Computed values

Calculations on CaPt5 (P6/mmm) (-2% biaxial strain in the (11-20) plane) with r2SCAN yield an average DOS within approximately ±0.2 eV of the Fermi level of 0.503 states/eV per atom.
With PBE, we obtain for AuCu3-type ScIn3 (Pm-3m) (remark: doubtful) an average DOS within approximately ±0.2 eV of the Fermi level of 0.524 states/eV per atom and an average electron speed at the Fermi level of 5.725 10⁵ m/s.
With PET-MAD-S 1.6 (machine-learned potential), we obtain for ordered ZrTa0.5Nb0.5N2 (Pmm2) (-1% biaxial strain in the (001) plane) a ΔE vs. the undeformed cell of 3.851 meV per atom and an average in-plane stress (σxx + σyy)/2 (tensile > 0) of -5.597 GPa.
Calculations on ordered Ba0.5Sr0.5HfO3 (P4/mmm) (+2.25% shear strain between [001] and [110]) with HSE06@PBE yield a calculated minimum direct band gap of 5.577 eV.
Calculations on InCrO3 (R3c) (+2% biaxial strain in the (10-10) plane) with MACE-MPA-0 (machine-learned potential) yield a ΔE vs. the undeformed cell of 7.483 meV per atom and an average in-plane stress (σxx + σyy)/2 (tensile > 0) of 5.131 GPa.
Calculations on Na2Bi2O3Se (Imm2) with PBE yield a cell volume per atom of 21.5 Å^3/atom.
Calculations on ordered CdSe0.2Te0.8 (I4/mmm) (-1% uniaxial strain along [110]) with LDA yield a calculated energy gap of 0.00 eV. Experiment gives unstrained CdSe0.2Te0.8 (alloy, F-43m) a band gap of 1.43 eV (photoluminescence).
Calculations on AlCu (Pm-3m) with PBEsol yield an average DOS within approximately ±0.2 eV of the Fermi level of 0.317 states/eV per atom and an average electron speed at the Fermi level of 8.936 10⁵ m/s.